Calculations on orthorhombic NiLuO3 (under +2.25% shear between [010] and [100]) with HSE12 yield a largest spin moment on one atom of 1.113 μB. Experiment gives NiLuO3 (Pnma) an ordered moment of 1.4 μB (for Ni, the larger of two Ni sites' moments, at 2 K, by neutron diffraction, on a powder).